| compound | space group | case | method | result | measured |
|---|---|---|---|---|---|
| BaV4C4 | P-42m | - | DFT-r2SCAN | formation energy per atom -0.3 eV/atom | - |
| Ni2Zn3Si | Fd-3m | (100) surface | the study of adsorption in HSE06 (starting from r²SCAN's structures) | HSE06 ΔE_ads(H) -0.45 eV; CO adsorption energy (HSE06) -1.36 eV; HSE06 adsorption energy difference E_ads(H) − E_ads(CO) 0.91 eV | - |
| Cu2NS4 | Pca2_1 | - | r²SCAN+rVV10 | mean atomic volume 17 Å3/atom | - |
| Bi3SnTa3WO16 | P-1 | - | DFT-r2SCAN | calculated energy gap 1.9 eV | - |
| Mg5N3 | Cmcm | (010) slab | DFT-r2SCAN | molecular CH4 adsorption energy (DFT, r2SCAN) -0.10 eV | - |
| Ga13BiAs12 | R3 | - | DFT-r2SCAN | calculated energy gap 0.7 eV | - |
| Ni3MnO6 | R3 | - | r²SCAN+U | maximum local moment m_max 2.54 μ_B; spontaneous magnetization 0.13 T; E(lowest non-FM order) − E(FM) -27.9 meV per magnetic atom | - |
| K8Ba8Nb7ReS32 | Pm | - | DFT-r2SCAN | density 3.32 g/cm^3; E_compound − E_competing phases 13 meV atom⁻¹; cohesion energy 4.67 eV/atom | - |
| Ba2AlNbO6 (barium aluminum niobate) | Fm-3m | - | DFT-HSE06 | formation energy per atom -3.0 eV/atom | - |
| Rb2Ti2O5 (rubidium dititanate) | Pbam | - | DFT-r2SCAN | G 48 GPa; elastic modulus 120 GPa | - |
| Ca4MgS5 | I4/m | - | DD-r²SCANH | DD-r²SCANH direct–fundamental gap difference E_g,dir − E_g 0.54 eV | - |
| CuScTi11O24 | P2_1/m | - | r²SCAN+U | formation energy per atom -3.2 eV/atom | - |
| Sr5V3O12I | P6_3/m | - | DFT-r2SCAN | density 4.31 g/cm^3; E_compound − E_competing phases 8 meV atom⁻¹; cohesion energy 5.83 eV/atom | - |
| B4C | Cm | - | DFT-r2SCAN | incompressibility 246 GPa | B4C (rhombohedral boron carbide, R-3m): bulk modulus 233.3 GPa (ceramic, 300 K, resonant ultrasound spectroscopy) |
| CsCl-type LaTl | - | - | r²SCAN+rVV10 | G 18 GPa; elastic modulus 49 GPa | - |
| KSr5Mn6O18 | P6_3/mcm | - | r²SCAN+U | incompressibility 132 GPa | - |
| Ni(BF4)F | I-4 | - | r²SCAN+U | incompressibility 21 GPa | - |
| K4Ba8SbAs3O4 | Pm | (001) slab | HSE06, as a correction to r²SCAN+rVV10 | ionization energy of the lowest-energy surface (HSE06) 1.97 eV; electron affinity (EA) from the HSE06 hybrid functional 0.30 eV | - |
| Sr7Ag7CuHg(AsO4)8 | P1 | - | r²SCANh | calculated band gap in the presence of spin-orbit coupling 1.42 eV; density 5.49 g/cm^3 | - |
| Ni7In2GaN2 | Amm2 | (010) slab, no spin | DFT-r2SCAN | work function 4.6 eV | - |
| Zn3In2F8 | C2/m | - | DFT-HSE06 | calculated energy gap 3.5 eV | - |
| La2MgSi2 | Immm | - | DFT-r2SCAN | density 4.71 g/cm^3; E_compound − E_competing phases 90 meV atom⁻¹; cohesion energy 4.42 eV/atom; density of states at the Fermi level 0.44 per eV per atom | - |
| ZrCu4Cd | F-43m | (111) surface | DFT-r2SCAN | E_surf 1.8 J m-2 | - |
| Li9CuIn4F24 | R-3 | - | HSE06+D3 | maximum local moment m_max 1.32 μ_B; spontaneous magnetization 0.00 T; E(lowest non-FM order) − E(FM) -1 meV per magnetic atom | - |
| Y2Pb3O2 | I4/mmm | - | DFT-r2SCAN | G 35 GPa; elastic modulus 89 GPa | - |
| Rb2Bi2Hf3S10 | C2/m | - | r²SCAN+rVV10 | formation energy per atom -1.4 eV/atom | - |
| LiNiSn | P21/m | (31-3) surface, no spin | DFT-r2SCAN | E_surf 0.9 J m-2 | - |
| niobium indium carbide MAX phase | - | - | DFT-r2SCAN | incompressibility 169 GPa | - |
| Sc4Hf3O12 | R-3 | - | DFT-HSE06 | magnetic moment 0.0 μB per atom | - |
| Ca4ScGa3O10 | P2_1/c | (010) slab | DFT-r2SCAN | E_surf 1.3 J m-2 | - |
| YCuSb | P-6m2 | (0001) slab | DFT-r2SCAN | E_surf 1.3 J m-2 | - |
| MgCdZn2Se4 | I-4 | start: r²SCAN | G₀W₀@r²SCAN | lowest direct E_g^QP (G0W0 from r2SCAN) 2.84 eV; energy difference between the lowest direct and fundamental quasiparticle gaps (G₀W₀, r²SCAN starting point) 0.00 eV | - |